Zn2TaN3 in Cmc21; DFT (r2SCAN); frequency of the most intense Raman mode above 50 cm⁻¹: 819 1/cm; dS/dΩ of the strongest Raman line with ω > 50 cm⁻¹: 760.1 10⁻⁹ per cm and steradian; total Raman scattering efficiency above 50 cm⁻¹ (excluding LO modes): 1360.4 10⁻⁹ per cm and steradian; area fraction of the strongest peak in the Raman spectrum: 56 %; maximum zone-center phonon frequency without the nonanalytic correction: 845 1/cm
Ba1 La1 Nb2 O6 in Cmmm; DFT (r2SCAN); rms electron velocity at the Fermi level: 5.03 10⁵ m/s; a-axis plasma frequency: 3.87 eV; plasma frequency for light polarized along b: 1.26 eV; intraband plasma frequency for c-axis polarisation: 4.95 eV
Ba2ZnWO6 in Fm-3m; r²SCAN0; formation enthalpy: -2.70 eV/atom
PrSi in Pnma; DFT (r2SCAN) (remark: 4f moments left out); net magnetization: 0.00 μ_B/atom; vs measured: saturation moment per atom 1.44 μB (FeB-type orthorhombic, single crystal, 2 K, isothermal magnetisation)
Al1 Ge3 Nd3 in Cmcm; DFT (r2SCAN); bulk elastic modulus: 77 GPa
Cr2 O8 Sn1 Te1 in Cmmm; r²SCAN+U; volume: 10.9 Å^3/atom
Mg1 Zr2 in R-3m; DFT (r2SCAN); ρ(300 K) for 8 nm × 8 nm wire (r2SCAN, SOC-corrected where applicable): 56.6 μΩ cm; Drude relaxation time at 300 K (r2SCAN, with any spin-orbit correction): 7.1 fs; phonon-limited resistivity at 77 K from the Ziman formula (r2SCAN, including any spin-orbit correction): 11.25 μΩ cm; plasma frequency (r2SCAN, with any SOC correction): 3.45 eV; d ln ρ_e-ph/dT at T = 300 K (r2SCAN, SOC-corrected where applicable): 0.348 % per K; ratio of the largest to the smallest principal resistivity: 5.24
Ge1 Ni8 in I4/mmm; r²SCAN+rVV10, from the optical spectrum; ħω_p (Drude): 5.44 eV
Co1 Mn2 in I4/mmm; r²SCAN, with independent particles; k (film, λ = 365 nm): 3.58; film n at 365 nm: 2.88
La3 O1 Sb2 in Pnma; r²SCAN+rVV10, with independent particles; k (film, λ = 193 nm): 2.06; film n at 193 nm: 1.69
Ga4 Mg7 Sr3 in Immm; DFT (r2SCAN); net magnetization: 0.00 μ_B/atom
Rh2 Sn1 Y2 in C2/c; DFT (r2SCAN); formation enthalpy: -0.91 eV/atom
Ba1 Bi1 La1 in I4/mmm; DFT (PBEsol); net magnetization: 0.00 μ_B/atom
scheelite-type CsReO4; DFT (r2SCAN); net magnetization: 0.00 μ_B/atom
O5 Sc1 Si1 Y1 in C2/c, temperature: 300; DFT (r2SCAN); κ_L along the highest-κ direction at 300 K (r2SCAN, BTE): 4.48 W m⁻¹ K⁻¹; lattice contribution to the thermal conductivity at 300 K (directional average, single isotope per element, r2SCAN + BTE): 4.33 W m⁻¹ K⁻¹; proportion of heat-carrying phonon scattering due to four-phonon interactions in an r2SCAN BTE calculation at 300 K: 6.3 %; phonon MFP at 50% of cumulative κ_L at 300 K from the Boltzmann transport equation with r2SCAN: 36.2 nm; lattice thermal conductivity along the a axis at 300 K from the Boltzmann transport equation with r2SCAN: 4.47 W m⁻¹ K⁻¹; lattice thermal conductivity along the b axis at 300 K (BTE, r2SCAN): 4.36 W m⁻¹ K⁻¹
Ge1 In1 Sr2 in P21/m; time-dependent r²SCAN; energy of the dominant peak in the electron energy-loss spectrum from time-dependent DFT: 11.5 eV
Sr2CrTaO6 in Fm-3m; r²SCAN+U; ρ_calc: 6.80 g/cm3; decomposition energy (negative if stable): -61 meV per atom
layered perovskite Ca2Nb2O7 in P21; r²SCANh; calculated minimum direct energy gap: 4.46 eV; calculated E_gap with SO coupling: 4.46 eV; ρ_calc: 4.51 g/cm3; decomposition energy (negative if stable): -20 meV per atom; vs measured: density 4.39 g/cm³; Ca2Nb2O7 (phase not stated): band gap 4.3 eV (powder)
pyrochlore Y2Pt2O7; DFT (r2SCAN); bulk elastic modulus: 212 GPa
Mo1 O4 Sc1 in Pbcn; hybrid DFT (HSE06) (remark: without scattering by spins, k-mesh untested); lattice thermal conductivity along the a axis at 300 K from the Boltzmann transport equation with HSE06: 6.50 W m⁻¹ K⁻¹; κ_ph,b (300 K, HSE06 BTE): 7.15 W m⁻¹ K⁻¹; c-axis lattice thermal conductivity at 300 K from the Boltzmann transport equation with HSE06: 6.93 W m⁻¹ K⁻¹; mean lattice contribution to the thermal conductivity at 300 K with all elements monoisotopic (Boltzmann equation, HSE06): 6.94 W m⁻¹ K⁻¹; phonon thermal conductivity in the direction of highest conductivity at 300 K from HSE06 Boltzmann transport calculations: 7.15 W m⁻¹ K⁻¹
AlB2-type MgB2; DFT (r2SCAN); current spin polarisation (positive for majority spin): 0.00 %; minimum plasma frequency over all directions: 6.77 eV; maximum directional plasma frequency ω_p,max: 7.30 eV; resistivity × mean free path (ρλ): 9.3 10⁻¹⁶ Ω m²; best-axis resistivity scaling figure of merit ρ_0 × λ: 8.6 10⁻¹⁶ Ω m²; ρλ along the worst axis: 11.1 10⁻¹⁶ Ω m²
(101) Mn2 Ni9 W1 surface in P4/mmm; DFT (r2SCAN); surface energy: 2.71 J m-2
Hf3ZrC4 in Pm-3m; DFT (r2SCAN); ρ_calc: 11.09 g/cm3; decomposition energy (negative if stable): 3 meV per atom; crystal binding energy relative to isolated atoms: 8.00 eV/atom; density of states at the Fermi level: 0.12 per eV per atom
Zr4Zn2O in C2/m; DFT (r2SCAN); mean imaginary relative permittivity ε″ due to interband transitions in the 800–2500 nm range: 22.5; average C_abs/V of a small sphere in water (λ = 700–1350 nm): 5.5 μm² per μm³; average C_abs/V of a small sphere in water (λ = 400–700 nm): 17.5 μm² per μm³